We ran LAK on GeSb2S2Te2 (R3m, #160) (external pressure of 2 GPa) and found that its computed Eg is 0.00 eV.
We ran DFT (PBE) on Pb3SnSe4 (P4/mmm, #123) ([110] axis strained uniaxially by +1.6%) (remark: doubtful: the gap is so narrow that the bands may be crossed or inverted) and found that its computed Eg is 0.02 eV.
When LiCr3O8 (Pnnm, #58) (alternating spin-up and spin-down (001) planes) is calculated with DFT (PBEsol), the computed minimum direct band gap is 0.668 eV.
When cubic LaTiO3 (Pm-3m, #221) (+2.4% (001) biaxial strain) is calculated with WC, the volume per atom is 12.4 Å^3/atom. In the lab, unstrained LaTiO3 (Pm-3m) shows a volume of 12.05 Å³/atom (diffraction).
When pyrochlore Cd2Os2O7 ([111] axis strained uniaxially by -3%) is calculated with DFT (r2SCAN), the volume per atom is 11.9 Å^3/atom.
We ran PBEsol0 on MgZn4O5 (R3m) (+1% biaxial strain in the (0001) plane, other dimensions held) and found that its computed minimum direct band gap is 3.268 eV. In experiments on Zn0.8Mg0.2O (alloy, Fm-3m), the smallest direct gap is 4.73 eV (film, abstract says band gap).
We ran DFT (PBEsol) on AlInO3 (R3c, #161) and found that its D_calc is 6.171 g/cc, its average nearest-neighbour interatomic distance is 1.935 Å, its lattice parameter a is 5.151 Å, its lattice parameter c is 13.34 Å and its mean distance between the indium site and the 6 closest atoms is 2.195 Å.
When PtGe3Se3Te (P4/mmm, #123) (+2% [110] uniaxial strain, lateral dimensions fixed) is calculated with DFT (PBEsol), the computed Eg is 0.00 eV.
When NaLaZr2O6 (I-42m, #121) is calculated with BLYP, the hole effective mass (harmonic mean over directions) is 1.335 m_0.
When Heusler MnNi2Si is calculated with SevenNet-l3i5 (machine-learned potential) (remark: without LO-TO splitting), the highest-frequency Γ mode without LO–TO splitting is 234 cm⁻¹.
When ScGaAl4N6 (Cm, #8) is calculated with DFT-LDA, the volume per atom is 10.9 Å^3/atom.
When α-Mg (+2% (0001) biaxial strain) is calculated with DFT (PBE), the lowest q = 0 optical phonon frequency ν_opt (minus sign if imaginary) is 122.4 cm⁻¹.
When In3AlO6 (Cm) is calculated with MACE-MPA-0 (machine-learned potential), the incompressibility is 110 GPa.
We ran Tersoff (force field) on zinc blende SiGe (-1.5% (001) biaxial strain) and found that its strain energy Es is 4.678 meV per atom and its half-trace of the in-plane stress tensor (compression negative) is -2.380 GPa.
We ran DFT (PBEsol) on InAlN2 (P3m1, #156) (+0.5% (0001) biaxial strain) and found that its electron band mass is 0.14 m_0.
We ran PBE0 on defect chalcopyrite CdIn2Te4 (with the lattice vectors of CdGa2Te4) and found that its computed minimum direct band gap is 2.202 eV. In the lab, unstrained CdIn2Te4 (I-4) shows a smallest direct gap of 1.25 eV.